Simulation summary

- Heusler Ni2HfGa: HSE06, corrected for spin-orbit coupling ΔHf -0.58 eV per atom
- monoclinic Mo2S3 [P21/m]: MACE-MPA-0 (a learned potential that was trained on PBE), at its own relaxed structure and not DFT's ΔHf -0.69 eV per atom [experimental value: formation enthalpy = -0.8846 eV/atom (298 K)]
- orthorhombic Re3B [Cmcm]: HSE06, corrected for spin-orbit coupling ΔHf -0.23 eV per atom
- monoclinic LiBO2: HSE06 ΔHf -2.47 eV per atom [experimental value: formation enthalpy = -2.6375 eV/atom]
- LuAg2 [I4/mmm]: MS2 ΔHf -0.32 eV per atom
- alpha-Mn2SiO4: revTPSS ΔHf -2.00 eV per atom [experimental value: formation enthalpy = -413.5 kcal/mol, or -2.562 eV/atom (tephroite, 298 K)]
- α-NbO2 [I41/a]: PBEsol ΔHf -2.62 eV per atom [experimental value: formation enthalpy = -796.6 kJ/mol (298 K)]
- orthorhombic Ba2BiInSe5 [Cmc21]: vdW-DF3-opt2 ΔHf -1.26 eV per atom
- SeO2 [P42/mbc]: r²SCAN ΔHf -0.71 eV per atom [experimental value: formation enthalpy = -225.4 kJ/mol (298 K)]
- Cu3SbSe4 [I-42m]: LDA ΔHf -0.15 eV per atom [experimental value: formation enthalpy = -178.6 kJ/mol (298 K, EMF)]
- Mo2C [Pbcn]: OFR2 ΔHf -0.17 eV per atom [experimental value: formation enthalpy = -52.3 kJ/mol (orthorhombic, 298 K)]
- orthorhombic Ca2CuO3 [Immm]: r²SCANh ΔHf -2.43 eV per atom
- orthorhombic CaZn2 [Imma]: r²SCAN ΔHf -0.33 eV per atom [experimental value: formation enthalpy = -22.5 kcal/mol, or -0.325 eV/atom (298 K)]
- livingstonite (HgSb4S8): PBE0 ΔHf -0.25 eV per atom
- B2 ScPt [Pm-3m]: MS2 ΔHf -1.20 eV per atom [experimental value: formation enthalpy = -209.6 kJ/mol]
- tetragonal Na2Ti2As2O [I4/mmm]: rev-vdW-DF2 ΔHf -1.31 eV per atom
- phenacite-type Ge3N4: LAK ΔHf -0.13 eV per atom [experimental value: Ge3N4 (phase not stated): formation enthalpy = -15.1 kcal/mol (298 K)]
- tetragonal EuPd2Si2 [I4/mmm]: PBEsol ΔHf -0.91 eV per atom
- cerussite (PbCO3): PBE+D3 (remark: D3 may have made this false) ΔHf -1.44 eV per atom [experimental value: formation enthalpy = -699.1 kJ/mol (orthorhombic, 298 K)]
- Au2HfAl [Fm-3m]: PBE ΔHf -0.51 eV per atom
- L12 LaPd3: optB86b-vdW ΔHf -0.82 eV per atom
- Zn2SiO4-I: PET-MAD (a learned potential that was trained on r²SCAN), at its own relaxed structure and not DFT's ΔHf -2.28 eV per atom [experimental value: formation enthalpy = -1636.8 kJ/mol (phenakite type)]
- orthorhombic BaTi4O9 [Pmmn]: PBE ΔHf -3.08 eV per atom
- orthorhombic KFeO2 [Pbca]: BEEF-vdW, with its ensemble's spread ΔHf -1.60 eV per atom [experimental value: formation enthalpy = -691 kJ/mol (298 K, thermochemical tables)]